Ca4OCl6 (P63mc): calculated and measured properties

### Lattice constant a
| source | value | notes |
|---|---|---|
| r²SCAN | 9.055 Å | calculated |
| expt. | 9.07 Å | - |
| expt. | 9.033 Å | single crystal, 173 K, single-crystal X-ray diffraction |

### Lattice constant c
| source | value | notes |
|---|---|---|
| r²SCAN | 6.85 Å | calculated |
| expt. | 6.86 Å | - |
| expt. | 6.833 Å | single crystal, 173 K, single-crystal X-ray diffraction |